First-principles data

La2IrO5 (space group I4/m, No. 87), (100) in-plane biaxial strain of -1.6% by r2SCAN meta-GGA -> lattice constant c 5.608 Å, density 7.880 g/cm³, mean distance to the nearest neighbour 2.093 Å, shortest distance from Ir to its first shell of neighbours 1.922 Å, longest distance from Ir to its first shell of neighbours 1.933 Å, strain normal to the (100) plane 1.224 %
ordered SnS0.25Se0.5Te0.25 (space group R3m, No. 160) by r2SCAN meta-GGA (remark: doubtful) -> lattice constant c 43.13 Å
MgTaAu6 (space group P4/mmm, No. 123), (100) in-plane biaxial strain of -1.2% by r2SCAN meta-GGA -> lattice constant c 8.284 Å, density 16.43 g/cm³, mean distance to the nearest neighbour 2.877 Å, shortest distance from Au to its first shell of neighbours 2.865 Å, longest distance from Au to its first shell of neighbours 2.973 Å, strain normal to the (100) plane 2.247 %
Hf2ScN (space group P63/mmc), +3% biaxial strain in the (10-10) plane by r2SCAN meta-GGA -> lattice constant c 16.13 Å, density 9.396 g/cm³, mean distance to the nearest neighbour 2.476 Å, shortest distance from Hf to its first shell of neighbours 2.232 Å, longest distance from Hf to its first shell of neighbours 2.292 Å, strain normal to the (10-10) plane -1.554 %
La5AgS8 (space group I-4, No. 82), (100) in-plane biaxial strain of +0.8% by HSE06 hybrid DFT -> lattice constant c 8.814 Å, density 5.298 g/cm³, mean distance to the nearest neighbour 2.863 Å, shortest distance from La to its first shell of neighbours 2.872 Å, longest distance from La to its first shell of neighbours 3.255 Å, strain normal to the (100) plane -0.597 %
delafossite AgAlO2 (space group R-3m, No. 166), ε_[11-20] = -1.5%, uniaxial by HSE06 hybrid DFT -> lattice constant c 18.35 Å, density 6.337 g/cm³, mean distance to the nearest neighbour 1.956 Å, shortest distance from O to its first shell of neighbours 1.908 Å, longest distance from O to its first shell of neighbours 2.101 Å, mean transverse strain 0.274 % [lab value: unstrained AgAlO2 (3-layer polytype, R-3m): a = 2.887, c = 18.316 Å (powder XRD)]
NpNi2Si2 (space group I4/mmm, No. 139) by DFT (PBEsol) (remark: doubtful) -> lattice constant c 9.618 Å [lab value: a = 3.935, c = 9.466 Å (ThCr2Si2 type)]
BaMgAsF (space group P4/nmm) by r2SCAN meta-GGA (remark: doubtful) -> lattice constant c 9.596 Å [lab value: a = 4.386, c = 9.592 Å (LaOAgS-type (1111) tetragonal, 293 K, powder XRD)]
CdSe (space group P42/mnm, No. 136), (100) in-plane biaxial strain of +4.5% by HSE06 hybrid DFT -> lattice constant c 4.565 Å, density 5.105 g/cm³, mean distance to the nearest neighbour 2.688 Å, shortest distance from Cd to its first shell of neighbours 2.688 Å, longest distance from Cd to its first shell of neighbours 2.753 Å, strain normal to the (100) plane -6.641 % [lab value: unstrained CdSe (cadmoselite, P63mc): density = 5.6738 g/cm³ (X-ray density)]
Sr4Zr3O10 (space group I4/mmm), +2% uniaxial strain along [100] by HSE06 hybrid DFT -> lattice constant c 29.07 Å, density 5.150 g/cm³, mean distance to the nearest neighbour 2.206 Å, shortest distance from Zr to its first shell of neighbours 2.056 Å, longest distance from Zr to its first shell of neighbours 2.110 Å, mean transverse strain -0.384 %
C10H24Cu2N4O8 (space group P-1, No. 2) by r2SCAN+D3(BJ) (remark: not the ground state; doubtful: two programs disagree under rVV10) -> lattice constant c 8.237 Å
Au12InSn2 (space group I4/m, No. 87) by r2SCAN meta-GGA (remark: doubtful) -> lattice constant c 12.47 Å
NdRu2AsP (space group I4mm, No. 107) by DFT (PBEsol) (remark: doubtful) -> lattice constant c 10.15 Å
V8Zn (space group I4/mmm, No. 139), ε_[100] = +0.5%, uniaxial by r2SCAN meta-GGA -> lattice constant c 3.087 Å, density 6.523 g/cm³, mean distance to the nearest neighbour 2.560 Å, shortest distance from Zn to its first shell of neighbours 2.631 Å, longest distance from Zn to its first shell of neighbours 3.087 Å, mean transverse strain -0.258 %
Hf2Si (space group I4/mcm), -3% uniaxial strain along [100] by r2SCAN meta-GGA -> lattice constant c 5.205 Å, density 11.72 g/cm³, mean distance to the nearest neighbour 2.704 Å, shortest distance from Si to its first shell of neighbours 2.602 Å, longest distance from Si to its first shell of neighbours 2.781 Å, mean transverse strain 0.751 % [lab value: unstrained Hf2Si (Al2Cu type, I4/mcm): a = 6.553, c = 5.186 Å; unstrained Hf2Si (tetragonal, I4/mcm): density = 11.7 g/cm³ (calculated from lattice constants)]
3R-LaCuO2, (10-10) in-plane biaxial strain of -1.6% by HSE06 hybrid DFT -> lattice constant c 16.76 Å, density 5.483 g/cm³, mean distance to the nearest neighbour 1.949 Å, shortest distance from La to its first shell of neighbours 2.418 Å, longest distance from La to its first shell of neighbours 2.448 Å, strain normal to the (10-10) plane 1.403 % [lab value: unstrained LaCuO2 (delafossite, R-3m): a = 3.833, c = 17.092 Å]